Computed values

- SnGe [R-3m], (11-20) surface, 6.6 Å film, hydrogen-capped: r2SCAN meta-GGA electron affinity 3.9 eV
- α-GeSe [Pnma], sheet, 3 layers: rev-vdW-DF2 electron affinity 3.8 eV; vs measured: GeSe (Pnma): electron affinity 4.27 eV (ionisation energy less the band gap)
- lithium bismuthate (11-20) [R-3c, #167], film thickness 5.4 Å: DFT-LDA electron affinity 6.8 eV
- Mg2Zn4S3Te3 [Cm], (010) surface, 18.5 Å film: PBEsol+D3(BJ) electron affinity 4.0 eV
- beta-TaNO (010) [P21/c, #14], film thickness 7.6 Å: HSE06@PBE electron affinity 2.3 eV
- CuGaSTe (11-20) [R3m, #160], film thickness 6.0 Å: HSE06 hybrid DFT electron affinity 4.5 eV
- BaTaSbO6 [P312], (11-20) surface, 5.4 Å film: HSE06@PBE electron affinity 3.3 eV
- HP3-silicon disulfide (110), film thickness 8.0 Å: DFT (PBEsol) electron affinity 4.4 eV